DFT results

[r²SCAN] Pd5HgSe [P4/mmm]: cell length a = 4.047 Å, c-axis lattice parameter = 7.124 Å, ρ = 11.55 g/cm^3, average nearest-neighbor distance ⟨d_NN⟩ = 2.625 Å, mean bond length at the Hg site for 12-fold coordination = 2.870 Å [expt.: a = 4.013, c = 7.039 Å (powder XRD)]
[HSE06] Ga3AlP3As [Pmm2]: cell length a = 3.904 Å, cell parameter along the b axis = 3.904 Å, c-axis lattice parameter = 22.07 Å, ρ = 3.989 g/cm^3, average nearest-neighbor distance ⟨d_NN⟩ = 2.386 Å, minimum interatomic distance = 2.375 Å
[r²SCAN] NbMo7 [P4/mmm], V substituting for Nb, 1 in 4: cell length a = 4.465 Å, c-axis lattice parameter = 6.317 Å, ⟨d_NN⟩ (dopant site, 8-fold coordination) = 2.712 Å, relative change in volume per atom = -0.865 %
[r²SCAN] tetragonal Zr5TaGe4 [P4/m, no. 83]: cell length a = 7.084 Å, c-axis lattice parameter = 3.772 Å
[r²SCAN] In2NP [P3m1], Sn substituting for P (site 3 of 4), 8.33% Sn: cell length a = 3.845 Å, c-axis lattice parameter = 25.73 Å, ⟨d_NN⟩ (dopant site, 4-fold coordination) = 2.740 Å, relative change in volume per atom = 1.250 %
[r2SCAN+rVV10] monoclinic Ge3S2Se [P21/m, no. 11], chlorine-on-sulfur substitution (ClS) (site 2 of 2), 1 in 8: cell length a = 5.893 Å, cell parameter along the b axis = 3.659 Å, c-axis lattice parameter = 12.51 Å, ⟨d_NN⟩ (dopant site, 3-fold coordination) = 2.762 Å, relative change in volume per atom = 1.857 %
[r²SCAN] tetragonal Ag2CuTaTe4 [P-42m, no. 111], zinc-on-copper substitution (ZnCu), 1 in 4: cell length a = 6.351 Å, c-axis lattice parameter = 6.219 Å, ⟨d_NN⟩ (dopant site, 4-fold coordination) = 2.623 Å, relative change in volume per atom = 1.635 %
[r²SCAN] hexagonal Fe7Co [P-6m2, no. 187]: cell length a = 2.433 Å, c-axis lattice parameter = 15.41 Å